With HSE06, we obtain for IrCoGe4 (P4/mmm) a DOS within ~0.4 eV of EF of 0.281 states/eV per atom.
With HISS, we obtain for HfNbC2 (P-6m2) a mean atomic volume of 13.7 Å³/atom.
Calculations on Rb2Zn2OSe2 (C2/m) (ε_[100] = -1%, uniaxial) with r2SCAN yield a cell parameter a of 12.22 Å, a b-axis lattice constant of 4.084 Å, a unit-cell edge length c of 7.819 Å, a density of 4.716 g/cm^3, a mean nearest-neighbour (NN) spacing of 2.368 Å and a min. O–1NN distance of 1.883 Å.
Calculations on Sr3Sc4O9 (R-3) with rigid-ion Morse (force field) yield a K0 of 135 GPa.
Calculations on AgIn3As2S2 (P-4m2) (at p = 1.5 GPa) with LDA yield a computed band gap of 0.00 eV.
With BEEF-vdW, we obtain for AuCuIn2S4 (I-4) a frequency of the lowest Γ-point optical mode (negative values denote imaginary frequencies) of -25.76 1/cm.
Calculations on wurtzite cadmium(II) sulfide (P6_3mc) (+1.5% equibiaxial strain in (11-20)) with MACE-MPA-0 (machine-learned potential) yield a mean atomic volume of 26.7 Å³/atom. In the lab, unstrained CdS (P63mc) shows a volume of 25.12 Å³/atom (diffraction).
With r2SCAN, we obtain for La6Te4SO (C2/m) (at p = 8 GPa) a DOS within ~0.4 eV of EF of 0.506 states/eV per atom.
With PBEsol, we obtain for BaHfSb2O8 (P-3m1) a GH of 23.65 GPa, an E_VRH of 62.99 GPa, a c11 of 119.8 GPa, a c12 of 74.45 GPa and a c13 of 25.77 GPa.
Calculations on AgGeSeS2 (C2/m) (+1.5% biaxial strain in the (001) plane) with HSE12s yield a computed band gap of 0.00 eV.
Calculations on MgCdSi2As4 (I-4) (ε_[110] = -2.4%, uniaxial) with PBEsol (remark: without LO-TO splitting) yield a maximum zone-center phonon frequency (no LO-TO splitting) of 389 1/cm.
Calculations on AgCd2InS4 (I-42m) (at 6 GPa) with evGW0@PBEsol yield a computed band gap of 1.71 eV.